[RPBE] L21 Co2NiGe: DOS within ~0.2 eV of E_F = 1.137 states/eV per atom, Fermi velocity averaged over the Fermi surface = 2.466 10⁵ m/s, spin polarization near the Fermi level = -56.95 %, maximum spin magnetic moment on a single atom = 1.168 μ_B
[PET-OMat-S (machine-learned potential)] ThCoPb [P-62m]: average volume per atom = 22.3 Å3/atom
[DFT (LDA)] monoclinic NbTaCN [Pm], +3% uniaxial strain along [100]: computed E_gap = 0.00 eV
[GFN1-xTB (tight binding)] monoclinic ordered PtS0.5Se1.5 [Pm] (remark: doubtful: it relaxed to a cell whose proportions differ from the given one's by over 8%): average volume per atom = 19.2 Å3/atom
[DFT (LDA)] PbMg2I6 [R3m], -2.4% uniaxial strain along [0001]: computed direct gap E_g,dir = 2.566 eV
[DFT-r2SCAN] HgZn5S4Se2 [Cm], +0.5% biaxial strain in the (001) plane: m_e* = 0.15 mₑ
[DFT-PBE] monoclinic PdLi2O2 [C2/m]: average volume per atom = 10.6 Å3/atom [expt.: PdLi2O2 (Immm): volume = 10.41 Å³/atom (diffraction)]
[PBE+D3(BJ)] trigonal CuSbCl2I2 [P3m1], at 3 GPa (remark: doubtful): lattice constant c = 10.98 Å, minimum distance from Cu to its nearest neighbors = 2.673 Å, distance from Cu to its farthest first-shell neighbor = 2.691 Å
[PET-OMAD-S (machine-learned potential)] α-quartz SiO2 [P3221], +3% uniaxial strain along [1-100]: average volume per atom = 13.2 Å3/atom [expt.: unstrained SiO2 (P3221): volume = 12.54 Å³/atom (diffraction)]
[DFT-PBE] trigonal AlAuO2 [P3m1] (remark: doubtful: it includes the strain energy of another functional's geometry): enthalpy of formation = -1.30 eV/atom
[DFT-PBE] orthorhombic PbMgO2 [Amm2], -1% biaxial strain in the (010) plane: computed direct gap E_g,dir = 1.156 eV
[rVV10] 1T-SnSe2 [P-3m1]: a-axis lattice constant = 3.935 Å, lattice constant c = 6.045 Å, theoretical density = 5.668 g cm⁻³, average nearest-neighbor distance ⟨d_NN⟩ = 2.785 Å [expt.: a = 3.81, c = 6.14 Å (single crystal), density = 6.01 g/cm³ (trigonal)]
[SevenNet-l3i5 (machine-learned potential)] LuLaTa2O8 [P2] (remark: without LO-TO splitting): top zone-centre optical mode = 780 cm⁻¹
[DFT-PBE] trigonal Cu2LiNaTe2 [P-3m1]: m_e* = 0.12 mₑ
[PET-OMat-S (machine-learned potential)] RuNi7Si4 [P-3m1]: elastic constant C44 = 56.46 GPa, Voigt-Reuss-Hill Poisson ratio ν_VRH = 0.362, aggregate compressional wave velocity V_P = 6.217 km s⁻¹, polycrystalline shear wave velocity = 2.891 km s⁻¹, elastic Debye temperature θ_D = 432.9 K
[SCAN] bct Sn [I4/mmm], -1.2% uniaxial strain along [100]: DOS within ~0.2 eV of E_F = 0.513 states/eV per atom, Fermi velocity averaged over the Fermi surface = 15.78 10⁵ m/s, strain energy = 0.360 meV atom⁻¹, applied uniaxial stress (σ > 0 for tension) = -0.492 GPa
[DFT-PBEsol] rhombohedral AlZnScO4 [R3m], -1% biaxial strain in the (0001) plane: a-axis lattice constant = 3.182 Å, lattice constant c = 25.44 Å, theoretical density = 4.495 g cm⁻³, average nearest-neighbor distance ⟨d_NN⟩ = 1.920 Å, minimum distance from Al to its nearest neighbors = 1.837 Å, distance from Al to its farthest first-shell neighbor = 1.893 Å
[GFN1-xTB (tight binding)] W2NbS6, 2D sheet, -2.4% uniaxial strain along a shortest lattice vector: DOS within ~0.2 eV of E_F = 0.662 states/eV per atom, strain energy = 5.277 meV atom⁻¹, σ_2D (uniaxial, tensile positive) = -2.324 N/m
[PET-OMAD-S (machine-learned potential)] ScInO3 [R32], -0.8% uniaxial strain along [11-20]: average volume per atom = 12.2 Å3/atom
[SevenNet-l3i5 (machine-learned potential)] monoclinic ordered Hf0.25Zr0.75Se2 [C2/m] (remark: doubtful: it relaxed to a cell whose proportions differ from the given one's by over 8%): average volume per atom = 23.2 Å3/atom
[PW91] cubic NbHfSrPbO6 [F-43m], -1.5% biaxial strain in the (001) plane: DOS within ~0.2 eV of E_F = 0.319 states/eV per atom
[DFT-r2SCAN] orthorhombic IrWO4 [Pmmm]: DOS within ~0.4 eV of E_F = 0.464 states/eV per atom
[DFT-PBE] tetragonal La2ZnO4 [I4/mmm], +2.25% shear strain between [110] and [001]: computed E_gap = 0.48 eV
[MACE-MPA-0 (machine-learned potential)] monoclinic AlGa7N6Sb2 [Pm]: Hill shear modulus = 35.91 GPa, Hill-averaged Young's modulus = 91.83 GPa
[DFT-PBEsol] cubic Hf2SrBaO6 [Fm-3m], +3% biaxial strain in the (001) plane, other dimensions held: average nearest-neighbor distance ⟨d_NN⟩ = 2.272 Å, minimum distance from Sr to its nearest neighbors = 2.968 Å, distance from Sr to its farthest first-shell neighbor = 3.011 Å
[PET-OMAD-S (machine-learned potential)] rhombohedral Al2Ga3InN6 [R3], -3% biaxial strain in the (0001) plane: strain energy = 27.11 meV atom⁻¹, average of the two in-plane principal stresses (tension taken as positive) = -12.84 GPa
[PBE0] RbO4I [F-43m]: computed E_gap = 4.69 eV
[DFT-PBEsol] orthorhombic Sn2ZrPb3O9 [Cmmm]: m_e* = 0.31 mₑ
[HSE06@PBE] monoclinic HfGeO4 [P21/m]: computed E_gap = 5.15 eV
[PBE+D3(BJ)] NiClI [R3m]: min. optical phonon freq. at Γ (imag. as negative) = 110.4 cm⁻¹
[PET-OMat-S (machine-learned potential)] trigonal MoZrN2 [P-3m1], +2% uniaxial strain along [0001]: average volume per atom = 11.2 Å3/atom
[DFT-HSE06] MoS2, 2D sheet, +1.5% biaxial strain in its plane: computed direct gap E_g,dir = 2.179 eV